Li2AgP (P63/mmc), (0001) surface, 11.4 Å film; PBEsol; mean nearest-neighbour (NN) spacing 2.498 Å; slab thickness d between the centres of the outermost atoms 9.979 Å; shortest interatomic contact 2.471 Å
2H-tin(IV) sulfide, freestanding sheet, 3 layers thick; r2SCAN+D3(BJ); valence band maximum below the vacuum level 7.0 eV [experimental value: SnS2 (P-3m1): ionisation energy 6.44 eV (single crystal, 300 K, slight surface contamination, possible band bending, XPS)]
HfZrTiN3 (P3m1); rSCAN; density of electronic states g(E) within roughly 0.4 eV on either side of the Fermi level 0.342 states/eV per atom
Co3NiFe8 (Pm-3m), Ge-on-Fe substitution, 1 out of 16; PET-OMat-S (machine-learned potential); substitutional energy -1.4 eV
Sc2AlN3(10-10) surface (P-3m1), 5.4 Å slab; PBEsol (remark: doubtful: it includes the strain energy of another functional's geometry); surface energy σ 2.6 J/m^2
TaSi2 (tantalum disilicide), slab model of the (0001) surface, ≈11-Å-thick layer; PBE; cell parameter a 4.807 Å; cell parameter along the b axis 8.326 Å; mean nearest-neighbour (NN) spacing 2.594 Å; geometric thickness (center to center of the outermost atoms) 8.995 Å
PbBrI (R3m), freestanding sheet, 2 layers thick; rev-vdW-DF2; cleavage energy Ecl 0.2 J/m^2
GeS (germanium monosulfide), freestanding sheet; HSEsol; valence band maximum below the vacuum level 4.8 eV
InGa5P6 (Cm); PBEsol; volume 21 Å3/atom
B2 IrAl (Pm-3m), (110) surface, 4.2 Å film; PBE; density of electronic states g(E) within roughly 0.2 eV on either side of the Fermi level 0.747 states/eV per atom
β-lithium gallium oxide; PBEsol; volume 11 Å3/atom [experimental value: volume 10.75 Å³/atom (diffraction)]
ordered Ta1.5Nb0.5O5 (Amm2); RPBE (remark: doubtful: it includes the strain energy of another functional's geometry); formation enthalpy -2.7 eV atom⁻¹
CaPbTe2, slab model of the (11-20) surface, thickness ≈ 9 Å, indexed as {110} in the underlying cubic cell, Se substituted for the outermost Te; HSE06@PBE; valence band maximum below the vacuum level 4.9 eV
HfSnO4(100) surface (Cmmm), 10.1 Å slab; HSE06@PBE; computed band gap Eg 2.8 eV
Be3PAs (Pmm2); SevenNet-0 (machine-learned potential); volume 14 Å3/atom
W3Re (Immm); r²SCAN; formation enthalpy 0.0 eV atom⁻¹